Q: What does r2SCAN give for MnPtF6 [R-3]?
A: The V/N is 13.3 Å3/atom.
As measured, it has a volume of 13.30 Å³/atom (diffraction).

Task: estimate the LDA result for orthorhombic K2Tl2SeS3 [Fmm2, No. 42].
Answer: V/N 24.9 Å3/atom

Q: What does r²SCAN+D3(BJ) give for trigonal TiMoSSe3 [P3m1, No. 156] (+0.8% biaxial strain in the (0001) plane)?
A: The V/N is 20.8 Å3/atom.

Task: estimate the PBEsol result for Ra4BiP3H4 [R3m].
Answer: V/N 27.7 Å3/atom

Q: What does r²SCAN+D3(BJ) give for monoclinic In2Ga2PSb3 [Cm, No. 8] (at 6 GPa)?
A: The V/N is 26.6 Å3/atom.

Task: estimate the HSE06 result for hexagonal BaPt3Ag2 [P6/mmm, No. 191].
Answer: V/N 20.3 Å3/atom

Q: What does TM give for orthorhombic Ta2WMoN4 [Pmm2, No. 25]?
A: The V/N is 10.5 Å3/atom.

Task: estimate the MS-PBEl result for omega-Nb [P6/mmm].
Answer: V/N 18.2 Å3/atom
As measured, Nb (Im-3m) has a volume of 17.98 Å³/atom (diffraction).

Task: estimate the SCAN+rVV10 result for trigonal Sn2PtS6 [P-3m1, No. 164].
Answer: V/N 21.7 Å3/atom

Q: What does HSE06 give for tetragonal Zr2Ti2PbSn [I4mm, No. 107]?
A: The V/N is 21.1 Å3/atom.

Task: estimate the TM result for tetragonal InGa2AlP4 [P-4m2, No. 115] (-0.5% biaxial strain in the (001) plane).
Answer: V/N 21.3 Å3/atom

Q: What does r²SCAN+SOC give for orthorhombic SrGa2Te4 [Cccm, No. 66]?
A: The V/N is 33.8 Å3/atom.
When it is measured, the volume is 32.54 Å³/atom (diffraction).

Q: What does r2SCAN give for tetragonal GeHf2SiSb2 [P-4m2, No. 115]?
A: The V/N is 20.3 Å3/atom.

Q: What does PBEsol give for Cd3SeTe2 [P63mc]?
A: The V/N is 32.1 Å3/atom.

Task: estimate the PBEsol result for tetragonal Al5As4Sb [I-4m2, No. 119].
Answer: V/N 24.0 Å3/atom

Q: What does r2SCAN give for tetragonal Li2BaTiO4 [I-42m, No. 121]?
A: The V/N is 13.3 Å3/atom.

Q: What does HSE06 give for rhombohedral MnPtCl6 [R-3, No. 148]?
A: The V/N is 22.6 Å3/atom.

Q: What does r²SCAN+D3(BJ) give for gittinsite (CaZrSi2O7)?
A: The V/N is 12.3 Å3/atom.
Experiment gives CaZrSi2O7 (C2) a volume of 12.38 Å³/atom (diffraction).

Q: What does OFR2 give for trigonal NiCo2Ge2 [P3m1, No. 156]?
A: The V/N is 12.5 Å3/atom.

Q: What does r2SCAN give for tetragonal SnS2 [I-42d, No. 122]?
A: The V/N is 28.9 Å3/atom.

Q: What does r²SCAN+SOC give for orthorhombic TiNb2Mo3 [Amm2, No. 38]?
A: The V/N is 16.5 Å3/atom.

Task: estimate the LDA result for trigonal Cd2Zn2S3Te [P3m1, No. 156].
Answer: V/N 23.0 Å3/atom

Task: estimate the r2SCAN result for monoclinic La2Y2PSbBi2 [P2/m, No. 10] (+1.2% biaxial strain in the (100) plane).
Answer: V/N 32.0 Å3/atom

Q: What does PET-MAD-S 1.6+D3(BJ) (machine-learned potential) give for monoclinic NaClF2 [C2/m, No. 12]?
A: The V/N is 15.9 Å3/atom.